[HSE06] CsKH2Br4 (I422, No. 97), lattice fixed to that of CsKH2Cl4: frequency of the lowest Γ-point optical mode (negative values denote imaginary frequencies) = 17.83 cm-1
[PET-OMat-S (machine-learned potential)] Ag2InGaTe4 (I-42m, No. 121): frequency of the lowest Γ-point optical mode (negative values denote imaginary frequencies) = 33.88 cm-1, Tr(κ_L)/3 at room temperature = 1.875 W/(m·K), lattice thermal conductivity perpendicular to the c axis at room temperature = 1.998 W/(m·K), lattice thermal conductivity in the c direction at room temperature = 1.628 W/(m·K), mean phonon thermal conductivity κ_ph at room temperature, excluding phonon-isotope scattering = 1.884 W/(m·K)
[r2SCAN] Rb4Br2IClF4 (Amm2, No. 38): frequency of the lowest Γ-point optical mode (negative values denote imaginary frequencies) = 38.63 cm-1, average electronic part of the relative permittivity = 2.644, isotropically averaged refractive index n(λ → ∞) = 1.626
[r2SCAN] GeSi7C2 (R3m, No. 160), (0001) in-plane biaxial strain of -3%, no out-of-plane cell relaxation: frequency of the lowest Γ-point optical mode (negative values denote imaginary frequencies) = 79.03 cm-1
[r2SCAN+D3(BJ)] GeZr2O6 (Cm, No. 8): frequency of the lowest Γ-point optical mode (negative values denote imaginary frequencies) = 115.4 cm-1, average electronic part of the relative permittivity = 4.305, isotropically averaged refractive index n(λ → ∞) = 2.075
[PBEsol] In3SbTe2 (Immm, No. 71): frequency of the lowest Γ-point optical mode (negative values denote imaginary frequencies) = 42.78 cm-1
[SevenNet-l3i5 (machine-learned potential)] Sn7C (Pmm2, No. 25), ε_[001] = +1.5%, uniaxial: frequency of the lowest Γ-point optical mode (negative values denote imaginary frequencies) = 28.58 cm-1
[PBEsol] Ag2LaAs2 (P-3m1): frequency of the lowest Γ-point optical mode (negative values denote imaginary frequencies) = 61.20 cm-1, 300 K lattice-scattering resistivity in the basal plane = 23.55 μΩ-cm, phonon-limited electrical resistivity ρ_c at room temperature = 23.27 μΩ-cm, electron-phonon interaction constant lambda = 0.359, mean free path of electrons at room temperature = 6.906 nm
[PBEsol] anticotunnite Li2O, ε_[010] = -1%, uniaxial: frequency of the lowest Γ-point optical mode (negative values denote imaginary frequencies) = 159.5 cm-1, average electronic part of the relative permittivity = 3.094, isotropically averaged refractive index n(λ → ∞) = 1.759; vs measured: unstrained Li2O (Fm-3m): electronic permittivity = 2.68 (infrared reflectivity); unstrained Li2O (antifluorite (C1), Fm-3m): refractive index = 1.644 (at 589 nm)
[r2SCAN] TaNbW2Mo8 (P-1, No. 2): frequency of the lowest Γ-point optical mode (negative values denote imaginary frequencies) = 125.6 cm-1
[PET-OMAD-S+D3(BJ) (machine-learned potential)] Cs2LiAlCl6 (Fm-3m, No. 225): frequency of the lowest Γ-point optical mode (negative values denote imaginary frequencies) = 64.43 cm-1
[PET-MAD-S 1.6 (machine-learned potential)] Tl2H2I3Br (Fmm2, No. 42), -0.5% (001) biaxial strain: frequency of the lowest Γ-point optical mode (negative values denote imaginary frequencies) = 19.54 cm-1
[PBEsol] BeZn3Te4 (P-4m2, No. 115), -1.2% (100) biaxial strain: frequency of the lowest Γ-point optical mode (negative values denote imaginary frequencies) = 47.25 cm-1, average electronic part of the relative permittivity = 8.620, isotropically averaged refractive index n(λ → ∞) = 2.936
[PBEsol] TiNbSi (I4mm, No. 107): frequency of the lowest Γ-point optical mode (negative values denote imaginary frequencies) = 228.2 cm-1, 300 K lattice-scattering resistivity in the basal plane = 47.53 μΩ-cm, phonon-limited electrical resistivity ρ_c at room temperature = 28.25 μΩ-cm, electron-phonon interaction constant lambda = 0.488, mean free path of electrons at room temperature = 3.248 nm
[rVV10] CClN (Pmmn, No. 59), pressurized to 3 GPa: frequency of the lowest Γ-point optical mode (negative values denote imaginary frequencies) = 102.7 cm-1
[rVV10] ZrSe3 (P21/m, No. 11): frequency of the lowest Γ-point optical mode (negative values denote imaginary frequencies) = 41.58 cm-1
[PBEsol] BaAg2SnS4 (I222), -3.6% uniaxial strain along [010], other dimensions held: frequency of the lowest Γ-point optical mode (negative values denote imaginary frequencies) = 41.61 cm-1
[PBEsol] Na2Be2PAs (P-6m2, No. 187): frequency of the lowest Γ-point optical mode (negative values denote imaginary frequencies) = 81.80 cm-1, average electronic part of the relative permittivity = 7.942, isotropically averaged refractive index n(λ → ∞) = 2.818
[PET-OMAD-S (machine-learned potential)] Al5P4As (I-4m2, No. 119): frequency of the lowest Γ-point optical mode (negative values denote imaginary frequencies) = 81.37 cm-1, Tr(κ_L)/3 at room temperature = 40.04 W/(m·K), lattice thermal conductivity perpendicular to the c axis at room temperature = 47.29 W/(m·K), mean phonon thermal conductivity κ_ph at room temperature, excluding phonon-isotope scattering = 40.04 W/(m·K)
[r2SCAN+D4] CaCdOS (P63mc, No. 186): frequency of the lowest Γ-point optical mode (negative values denote imaginary frequencies) = 48.76 cm-1, average electronic part of the relative permittivity = 4.595, isotropically averaged refractive index n(λ → ∞) = 2.144, signed birefringence (n_ε − n_ω) = -0.045
[PBEsol] Nb4VCrC2N4 (Cm, No. 8), (100) in-plane biaxial strain of +3%, no out-of-plane cell relaxation: frequency of the lowest Γ-point optical mode (negative values denote imaginary frequencies) = 156.2 cm-1
[PBEsol] MgZn2Se3 (Cmc21, No. 36), lattice fixed to that of MgZn2S3: frequency of the lowest Γ-point optical mode (negative values denote imaginary frequencies) = 19.14 cm-1, average electronic part of the relative permittivity = 6.233, isotropically averaged refractive index n(λ → ∞) = 2.497
[rVV10] SiGeO4 (I41/a): frequency of the lowest Γ-point optical mode (negative values denote imaginary frequencies) = 85.67 cm-1
[HSE06] NaIF2 (P63/mmc): frequency of the lowest Γ-point optical mode (negative values denote imaginary frequencies) = -51.41 cm-1
[PBEsol] CoPdGe4 (R-3m, No. 166), -1% (0001) biaxial strain: frequency of the lowest Γ-point optical mode (negative values denote imaginary frequencies) = 60.77 cm-1
[r2SCAN] AlBAs2 (R3m, No. 160), pressurized to 15 GPa: frequency of the lowest Γ-point optical mode (negative values denote imaginary frequencies) = 41.36 cm-1
[HSE06] InGa2Sn (Fm-3m, No. 225): frequency of the lowest Γ-point optical mode (negative values denote imaginary frequencies) = 75.47 cm-1
[MACE-MPA-0+D3(BJ) (machine-learned potential)] Sb4Se3 (R-3m), +2% uniaxial strain along [1-100], other dimensions held: frequency of the lowest Γ-point optical mode (negative values denote imaginary frequencies) = 40.13 cm-1
[HSE06] InSbO4 (F-43m): frequency of the lowest Γ-point optical mode (negative values denote imaginary frequencies) = -105.6 cm-1
[vdW-DF3-opt1] KAlSbH (R3m): frequency of the lowest Γ-point optical mode (negative values denote imaginary frequencies) = 90.06 cm-1
[PET-MAD-S 1.6 (machine-learned potential)] Cs2ZnSnCl6 (Fm-3m, No. 225): frequency of the lowest Γ-point optical mode (negative values denote imaginary frequencies) = 32.15 cm-1
[r2SCAN] La3Bi6SbAs2 (C2/m, No. 12), +0.5% (010) biaxial strain: frequency of the lowest Γ-point optical mode (negative values denote imaginary frequencies) = 17.65 cm-1